{"formula": "Ba2Sc2O5", "sg": "Ima2", "xc": "DFT-r2SCAN", "mean atomic volume [Å³ per atom]": 16}
{"formula": "AgI", "sg": "P63/mmc", "xc": "DFT-HSE06", "calculated direct gap Eg^dir [eV]": 1.98, "observed": "AgI (P63mc): band gap 2.8 eV"}
{"formula": "NaCu3HfS4", "sg": "P-43m", "xc": "DFT-r2SCAN", "crystallographic density Dx [g/cm³]": 4.59, "cohesive energy per atom [eV atom⁻¹]": 4.35}
{"formula": "YCuMgS3", "sg": "Cmcm", "xc": "DFT-HSE06", "calculated band gap [eV]": 2.1}